Computed values

GFN1-xTB (tight binding) gives rhombohedral MoS2 (remark: doubtful: it relaxed to a cell whose proportions differ from the given one's by over 8%) a mean atomic volume of 18 A^3/atom. When MoS2 (R3m) is measured, the volume is 17.73 Å³/atom (diffraction).
PBEsol gives CoNiAl2 (space group P4/mmm) (+2% biaxial strain in the (001) plane) an a of 2.884 angstrom, a length of lattice vector c of 5.592 angstrom, a mass density of 6.128 g/cm^3, an average nearest-neighbor distance of 2.466 angstrom, a minimum first-shell distance around Ni of 2.485 angstrom and a longest Ni bond length in the first coordination shell of 2.485 angstrom.
PBE+D3 predicts that monoclinic Cu2NCl (space group C2, #5) (remark: doubtful) has a density of states within about 0.2 eV of the Fermi energy of 0.193 states/eV per atom.
rev-vdW-DF2 gives MnBr2 (space group P-3m1) (remark: not the ground state) a mass density of 4.505 g/cm^3, an average nearest-neighbor distance of 2.683 angstrom, an a of 3.835 angstrom, a length of lattice vector c of 6.216 angstrom and a ⟨dNN⟩ (Mn site, 6-fold coordination) of 2.683 angstrom. In the lab, it shows a density of 4.385 g/cm³ (CdI2 type, 298 K, pycnometry in toluene) and a = 3.873, c = 6.272 Å.
r²SCAN gives monoclinic Si (space group C2/m, #12) ((001) biaxial strain, ε∥ = +1.6%, ε⊥ = 0) a min. optical phonon freq. at Γ (imag. as negative) of 107.7 cm⁻¹.
PBE gives rock-salt CsCl (space group Fm-3m, #225) (-1% strain applied along the [111] axis) a total energy per atom referenced to zero strain of 0.142 meV/atom and a σ_uniaxial (tensile > 0) of -0.131 GPa.
GW (G₀W₀@PBE) predicts that tetragonal SiO2 (space group I41/amd, #141) (P = 1.5 GPa) has a computed minimum direct band gap of 9.500 eV. Experimentally, SiO2 (P42/mnm) at ambient pressure has an optical gap of 8.75 eV (single crystal, 290 K, optical absorption threshold).
HSE06@PBE gives orthorhombic ordered Ga0.5In0.5N (space group Pmn21, #31) (ordering with Pm symmetry, 50% of pairs unlike) a computed band-gap energy of 1.6 eV. When Ga0.5In0.5N (alloy, wurtzite, P63mc) is measured, the band gap is 1.75 eV (film, 295 K, optical absorption).
PBEsol gives rhombohedral LaLuO3 (space group R-3c, #167) (P = 4 GPa) an electron band mass of 0.64 m_0.
PBE gives AgCoO2 (space group P4/mmm) (at 4 GPa) (remark: not the ground state) a density of states within about 0.2 eV of the Fermi energy of 0.983 states/eV per atom, an average Fermi velocity of 2.412 10⁵ m/s, a spin polarization near EF of -64.35 % and a largest local magnetic moment (spin contribution) of 2.589 Bohr magnetons.
HSE06@PBE predicts that trigonal SrZn2P2 (space group P-3m1, #164) (under +4.5% shear between [11-20] and [0001]) has a computed minimum direct band gap of 1.730 eV. As measured, unstrained SrZn2P2 (P-3m1) has a smallest direct gap of 1.89 eV (powder, diffuse reflectance).
PBEsol predicts that trigonal YScInN3 (space group P3m1, #156) ((0001)-plane biaxial strain: -3%) has a computed minimum direct band gap of 1.708 eV.
PET-MAD-S 1.6 (machine-learned potential) predicts that rhombohedral TlGa3AlP5 (space group R3m, #160) has an incompressibility of 74 GPa.
MACE-MPA-0 (machine-learned potential) predicts that Ge5Si (space group P-62m) has a formation enthalpy of 0.0 eV/atom.
LDA (VWN) gives VSnSe4 (space group P-3m1) a magnetization M of 0.2 Bohr magnetons per atom.
PBE+D3(BJ) predicts that trigonal Hf2ZrS6 (space group P-3m1, #164) (+1.5% strain applied along the [1-100] axis) has a total energy per atom referenced to zero strain of 2.021 meV/atom and a σ_uniaxial (tensile > 0) of 1.980 GPa.